First-principles data

Task: estimate the LDA (VWN) result for Zr2ZnIn (I4/mmm, no. 139).
Answer: DOS near EF (about ±0.2 eV) 0.784 states/eV per atom and average electron speed at the Fermi level 4.184 10⁵ m/s

Task: estimate the GGA-PBEsol result for a (11-20)-oriented surface of PdNiAuIn2 (P3m1, no. 156) (slab thickness = 8.8 Å).
Answer: DOS near EF (about ±0.2 eV) 0.479 states/eV per atom

Task: estimate the r²SCAN result for a (100) film of InSnBi (approx. thickness 9 Å, Au instead of the outermost In) (remark: doubtful).
Answer: DOS near EF (about ±0.2 eV) 0.490 states/eV per atom

Task: estimate the r²SCAN+SOC result for a sheet of ordered Zr0.75Ti0.25Te2 (R-3m, no. 166) (thickness of 3 layers) (remark: doubtful).
Answer: DOS near EF (about ±0.2 eV) 0.255 states/eV per atom

Task: estimate the GGA-PBEsol result for a (100)-oriented surface of HfRhNiZn (I-4m2, no. 119) (slab thickness = 8.1 Å).
Answer: DOS near EF (about ±0.2 eV) 0.586 states/eV per atom

Task: estimate the GGA-PBEsol result for the (100) surface of Fe8Pt (I4/mmm) (8.6 Å film).
Answer: DOS near EF (about ±0.2 eV) 1.111 states/eV per atom, spin polarization ratio near the Fermi energy -33.04 % and maximum local spin moment 2.939 μB

Q: What does GGA-PBEsol give for Rh2PtIn (I4/mmm)?
A: The DOS near EF (about ±0.2 eV) is 1.301 states/eV per atom, the average electron speed at the Fermi level is 2.156 10⁵ m/s, the VRH shear modulus G is 82.13 GPa, the polycrystalline Young's modulus (Hill) is 219.5 GPa, the C11 is 304.0 GPa and the C12 is 174.5 GPa.

Task: estimate the SOGGA result for W2ReS5Se (Cm).
Answer: DOS near EF (about ±0.2 eV) 0.413 states/eV per atom

Q: What does r²SCAN+SOC give for a (001)-oriented surface of MgY6Ru5 (Immm, no. 71) (slab thickness = 7.2 Å)?
A: The DOS near EF (about ±0.2 eV) is 0.950 states/eV per atom.

Q: What does GGA-PBEsol give for a (100)-oriented surface of SrAg2Bi2 (P4/nmm, no. 129) (slab thickness = 4.7 Å)?
A: The DOS near EF (about ±0.2 eV) is 0.309 states/eV per atom.

Task: estimate the vdW-DF-C09 result for YMn2Si2 (I4/mmm, no. 139).
Answer: DOS near EF (about ±0.2 eV) 0.531 states/eV per atom, spin polarization ratio near the Fermi energy -4.74 % and maximum local spin moment 1.798 μB
Experiment gives it an ordered moment of 2.4 μB (for Mn, 80 K, neutron powder diffraction).

Q: What does r²SCAN give for a (100)-oriented surface of WTi3Mo2C6 (C2/m, no. 12) (slab thickness = 9.2 Å)?
A: The DOS near EF (about ±0.2 eV) is 0.384 states/eV per atom.

Q: What does HSE give for a (100)-oriented surface of TiVO4 (Pmma, no. 51) (slab thickness = 7.6 Å)?
A: The DOS near EF (about ±0.2 eV) is 0.078 states/eV per atom and the spin polarization ratio near the Fermi energy is 100 %.

Task: estimate the DFT-LDA result for a (010)-oriented surface of Ag2Al (P2_1/m, no. 11) (slab thickness = 8.9 Å).
Answer: DOS near EF (about ±0.2 eV) 0.305 states/eV per atom

Q: What does GGA-PBEsol give for ZrTi2Mn (P4/mmm, no. 123)?
A: The DOS near EF (about ±0.2 eV) is 1.209 states/eV per atom, the average electron speed at the Fermi level is 2.414 10⁵ m/s, the VRH shear modulus G is 36.01 GPa, the polycrystalline Young's modulus (Hill) is 98.91 GPa, the C11 is 250.4 GPa and the C12 is 82.94 GPa.

Q: What does SOGGA give for a (101)-oriented surface of Rh5Pt2 (I4/mmm, no. 139) (slab thickness = 8.0 Å)?
A: The DOS near EF (about ±0.2 eV) is 1.755 states/eV per atom.

Task: estimate the r²SCAN+rVV10+SOC result for SrLaIr2Ga2 (P-3m1, no. 164).
Answer: DOS near EF (about ±0.2 eV) 0.626 states/eV per atom

Q: What does r²SCAN give for Nb2VSe4 (C2/m, no. 12) (remark: not the ground state)?
A: The DOS near EF (about ±0.2 eV) is 0.398 states/eV per atom, the spin polarization ratio near the Fermi energy is 45.66 % and the maximum local spin moment is 2.244 μB.

Task: estimate the GGA-PBEsol result for the (11-20) surface of Ti2Co3Al2 (R3m) (6.9 Å film) (remark: doubtful: the cells may differ in a second way, such as a distortion that only some of them made, so their differences needn't come from the stated change).
Answer: DOS near EF (about ±0.2 eV) 0.989 states/eV per atom

Task: estimate the GGA-PBEsol result for the (10-10) surface of Zr3Au3Cu2 (P-62m) (5.9 Å film).
Answer: DOS near EF (about ±0.2 eV) 1.424 states/eV per atom

Task: estimate the r²SCAN result for V5Al3 (I4/mmm, no. 139).
Answer: DOS near EF (about ±0.2 eV) 0.775 states/eV per atom

Task: estimate the GGA-PBEsol result for a (11-20)-oriented surface of Hf4ZnInC2 (P-6m2, no. 187) (slab thickness = 8.2 Å).
Answer: DOS near EF (about ±0.2 eV) 0.660 states/eV per atom

Q: What does r²SCAN give for a (001)-oriented surface of Ti8Zn (I4/mmm, no. 139) (slab thickness = 5.9 Å)?
A: The DOS near EF (about ±0.2 eV) is 1.460 states/eV per atom.

Task: estimate the vdW-DF3-opt2 result for a (11-20)-oriented surface of TaWMo2C4 (P3m1, no. 156) (slab thickness = 4.4 Å).
Answer: DOS near EF (about ±0.2 eV) 0.688 states/eV per atom

Q: What does r²SCAN give for CsCl-type CaPd?
A: The DOS near EF (about ±0.2 eV) is 0.353 states/eV per atom.

Task: estimate the HSE result for a (10-10) film of Pd6Sn2Si (about 12 Å thick (on the ordered crystal's own axes), with Ni for the outermost Pd).
Answer: DOS near EF (about ±0.2 eV) 0.233 states/eV per atom

Task: estimate the DFT-LDA result for a (001)-oriented surface of InAl8 (I4/mmm, no. 139) (slab thickness = 6.0 Å) (remark: doubtful).
Answer: DOS near EF (about ±0.2 eV) 0.561 states/eV per atom

Q: What does GGA-PBEsol give for a (001) film of Pb8Te (about 10 Å thick, with Sr for the outermost Pb) (remark: doubtful)?
A: The DOS near EF (about ±0.2 eV) is 0.744 states/eV per atom.

Task: estimate the r²SCAN result for a (100)-oriented surface of CaAlSi (I4_1md, no. 109) (slab thickness = 12.6 Å).
Answer: DOS near EF (about ±0.2 eV) 0.368 states/eV per atom

Task: estimate the r²SCAN result for Rb2TcCl2Br4 (I4/mmm).
Answer: DOS near EF (about ±0.2 eV) 1.384 states/eV per atom

Q: What does r²SCAN give for a (110)-oriented surface of WFe2Al (P4/mmm, no. 123) (slab thickness = 16.1 Å)?
A: The DOS near EF (about ±0.2 eV) is 0.532 states/eV per atom.

Task: estimate the r²SCAN+rVV10 result for a sheet of ZrReSe4 (C2/m, no. 12) (thickness of 2 layers) (remark: doubtful: the cells may differ in a second way, such as a distortion that only some of them made, so their differences needn't come from the stated change).
Answer: DOS near EF (about ±0.2 eV) 0.356 states/eV per atom